Within r2SCAN, SnSi7 (space group Amm2) (remark: without LO-TO splitting) is found to have a maximum zone-center phonon frequency (no LO-TO splitting) of 495 1/cm.

AlB2-type TiB2 ((10-10) biaxial strain, ε = +2.4%) was studied in r2SCAN, where its density of electronic states g(E) within roughly 0.2 eV on either side of the Fermi level equals 0.138 states/eV per atom, its strain energy E_s equals 18.94 meV per atom and its avg. in-plane stress (+ = tension) equals 14.14 GPa.

tetragonal YZn2Ge (space group P4/mmm, no. 123) ((001) biaxial strain, ε = +2.4%) was studied in r2SCAN, where its density of electronic states g(E) within roughly 0.2 eV on either side of the Fermi level equals 0.279 states/eV per atom, its ⟨v_F⟩ equals 9.516 10⁵ m/s, its strain energy E_s equals 12.36 meV per atom and its avg. in-plane stress (+ = tension) equals 4.205 GPa.

orthorhombic SrCuH3 (space group Cmc2_1, no. 36) (at 10 gigapascals) was studied in r2SCAN, where its volume per atom equals 10.5 Å3/atom.

Within PET-MAD-S 1.6 (machine-learned potential), WNb2Mo3 (space group Amm2) is found to have a lowest zone-center optical phonon frequency (negative if imaginary) of 113.2 1/cm.

La3CuSnSe7 (space group P63) (+2.4% biaxial strain in the (0001) plane) was studied in PBEsol, where its lowest zone-center optical phonon frequency (negative if imaginary) equals 44.34 1/cm, its orientationally averaged electronic relative permittivity ε_r,∞ equals 9.644 and its zero-frequency electronic refractive index (directional average) equals 3.105.

WPd3 (space group I4/mmm) (+2% uniaxial strain along [110]) was studied in SCAN, where its density of electronic states g(E) within roughly 0.2 eV on either side of the Fermi level equals 0.612 states/eV per atom and its ⟨v_F⟩ equals 4.244 10⁵ m/s.

Within PBEsol, rhombohedral SrCaPtAl (space group R3m, no. 160) is found to have a volume per atom of 30.6 Å3/atom.

Within PET-OMat-S (machine-learned potential), trigonal CsMgSbBr6 (space group P312, no. 149) (at 6 gigapascals) is found to have a volume per atom of 31.0 Å3/atom.

Cu2SnSiS4 (space group I-42m) was studied in r2SCAN, where its m_e* equals 0.55 mₑ.

tetragonal CuAgIn2Se4 (space group I-4, no. 82) was studied in SOGGA, where its calculated electronic band gap equals 0.00 eV. Measurements on CuAgIn2Se4 (alloy, I-42d) find a band gap of 1.14 eV (film, optical absorption).

Within r2SCAN, LaLuFe2O6 (space group R32) is found to have a formation energy per atom of -2.65 eV per atom.